We ran GGA-PBEsol on Nb₂Cu (P6₃/mmc) (at 20 GPa) and found that its volume is 14 Å^3/atom. Experiment gives NiAl (Pm-3m) a volume of 11.96 Å³/atom (diffraction). We ran PET-OMat-S (machine-learned potential) on β-nickel monoaluminide and found that its volume is 12 Å^3/atom. We ran r²SCAN on TiTaCo₃Cu (R3m) and found that its volume is 12 Å^3/atom. We ran r²SCAN on Mg₂TiAl (P4/mmm) and found that its B0 is 75 GPa.